Simulation summary

When trigonal Mg3Sb2 (ε_biax = -0.75% in the (0001) plane) is calculated with DFT (PBEsol) (remark: without LO-TO splitting), the top zone-centre optical mode is 248 cm-1.

We ran r2SCAN+rVV10 on WTaS3Se in P3m1 and found that its density of states N(E) averaged over approximately EF ± 0.2 eV is 0.390 states/eV per atom.

When ScInN2 (scandium indium nitride) in R-3m is calculated with AM05, the average high-frequency dielectric constant is 9.316.

We ran r2SCAN meta-GGA on NbHfCN in R3m (ε_[0001] = -0.5%, uniaxial) and found that its density of states N(E) averaged over approximately EF ± 0.2 eV is 0.324 states/eV per atom and its mean Fermi velocity ⟨vF⟩ is 6.726 10⁵ m/s.

When BiTiO3 in R3m is calculated with MACE-MPA-0 (machine-learned potential), the Voigt–Reuss–Hill shear modulus is 47.23 GPa, the E_Hill is 123.6 GPa, the C11 is 179.7 GPa, the C12 is 78.83 GPa, the C13 is 74.26 GPa and the C33 is 156.2 GPa.

We ran DFT (PBE) on Pt2Au2CdGe (platinum gold cadmium germanide) in P-6m2 and found that its density ρ is 15.44 g/cm³, its avg. NN distance rNN is 2.717 Å, its cell length a is 4.624 Å, its lattice parameter c is 5.631 Å and its avg. NN distance at the Pt site (11 neighbors) is 2.886 Å.

When SnSi2O6 in C2 (ε_biax = -1.2% in the (100) plane) is calculated with HSE06@PBE, the calculated lowest direct band-gap energy E_dir is 5.453 eV.

When LiMnF3 (lithium manganese fluoride) in R-3 (ε_biax = -1% in the (11-20) plane) is calculated with r2SCAN meta-GGA, the largest local spin magnetic moment μ_spin is 4.595 Bohr magnetons, the strain energy Es is 0.980 meV/atom and the average in-plane normal stress (+ tensile, − compressive) is -1.071 GPa.

We ran MACE-MPA-0 (machine-learned potential) on intermetallic AgCuAl4 in P4/mmm and found that its Voigt–Reuss–Hill shear modulus is 19.66 GPa, its E_Hill is 54.13 GPa, its C11 is 125.8 GPa, its C12 is 33.30 GPa, its C13 is 68.78 GPa and its C33 is 73.73 GPa.

When InI (indium iodide) in Cmcm (at 6 GPa) is calculated with SevenNet-0 (machine-learned potential), the atomic volume is 30.5 A^3/atom. Measurements on InI (Cmcm) at ambient pressure find a volume of 37.35 Å³/atom (diffraction).

When La2YAlO6 (lanthanum yttrium aluminum oxide) in P4/mmm is calculated with MACE-MPA-0 (machine-learned potential) (remark: without LO-TO splitting), the top zone-centre optical mode is 795 cm-1.

When Nb2TiVO8 (niobium titanium vanadium oxide) in Cm ((001) plane strained biaxially by -2.4%, remaining dimensions unchanged) is calculated with DFT (PBE), the calculated band gap is 0.00 eV.

When Zr3Si3N8 in P-6 is calculated with DFT (PBEsol) (remark: without LO-TO splitting), the top zone-centre optical mode is 951 cm-1.

When V2O5 (vanadium oxide) in Pmmn (using the Ta2O5 cell parameters) is calculated with r2SCAN+rVV10, the calculated lowest direct band-gap energy E_dir is 1.341 eV. When unstrained V2O5 (Pmmn) is measured, the smallest direct gap is 2.3 eV (powder, diffuse reflectance).

We ran DFT (PBE) on TaNb2WP4 (tantalum niobium tungsten phosphide) in R3m and found that its formation energy is -0.34 eV atom⁻¹.

When ErS2 (erbium sulfide) in P4/nmm is calculated with PET-OMat-S (machine-learned potential), the atomic volume is 19.3 A^3/atom.